As measured, KPb2Cl5 (P21/c) has a band gap of 4.79 eV (monoclinic). With rev-vdW-DF2, we obtain for KPb2Cl5 (potassium lead chloride) (P2_1/c) (remark: it relaxed far from the starting structure) a theoretical min. direct gap of 3.70 eV.

With BLYP, we obtain for alpha-BaZn2As2 a theoretical min. direct gap of 0.13 eV.

With r2SCAN meta-GGA, we obtain for NaBaP3O9 (P2_12_12_1) a theoretical min. direct gap of 6.31 eV.

In experiments on ZnSiP2 (I-42d), the smallest direct gap is 3.03 eV (80 K, thermoreflection). With rVV10, we obtain for chalcopyrite ZnSiP2 (I-42d) a theoretical min. direct gap of 1.40 eV.

As measured, Ag5IO6 (R-3c) has a band gap of 1.4 eV (optical). With r2SCAN0, we obtain for Ag5IO6 (R-3c) (on the r2SCAN structure) a theoretical min. direct gap of 2.17 eV.

With r2SCANh, we obtain for La4Cu6MnS10 (lanthanum copper manganese sulfide) (P-1) (on the r2SCAN structure) a theoretical min. direct gap of 2.42 eV.

With B3LYP, we obtain for α-Li2O (on the r2SCAN structure) a theoretical min. direct gap of 7.75 eV.

As measured, Ba2GaSe4 (P21/c) has a band gap of 1.63 eV (UV/vis/NIR diffuse reflectance). Calculations on Ba2GaSe4 (barium gallium selenide) (P2_1/c) with PBE+D3 yield a theoretical min. direct gap of 1.01 eV.

Calculations on Na2CdSnS4 (sodium cadmium tin sulfide) (C2) with r2SCANh yield a theoretical min. direct gap of 3.08 eV.

With RPBE, we obtain for Mg7Si4O14(OH)2 (C2) a theoretical min. direct gap of 4.21 eV.

In the lab, Mg2GeSe4 (Pnma) shows a band gap of 2.02 eV (orthorhombic, single crystal). With r2SCAN meta-GGA, we obtain for Mg2GeSe4 (Pnma) a theoretical min. direct gap of 2.02 eV.

Measurements on CaSiN2 (Pbca) find an optical gap of 4.16 eV (orthorhombic, powder, diffuse reflection spectrum). Calculations on CaSiN2 (Pbca) with B3LYP yield a theoretical min. direct gap of 5.13 eV.

Calculations on K2Au2SnS4 (P-1) with HSE06 hybrid DFT (remark: it relaxed far from the starting structure) yield a theoretical min. direct gap of 3.38 eV.

Calculations on LaVI5O16 (P2_1/c) with HSE06+D3 yield a theoretical min. direct gap of 3.62 eV.

Calculations on inverse spinel CoFe2O4 (Imma) with HSE06+D3 (remark: D3 may have made this false) yield a theoretical min. direct gap of 2.13 eV.

Experiment gives KNiF3 (Pm-3m) a band gap of 6.2 eV (cubic perovskite, approximate value). Calculations on cubic perovskite KNiF3 with r2SCANh yield a theoretical min. direct gap of 5.28 eV.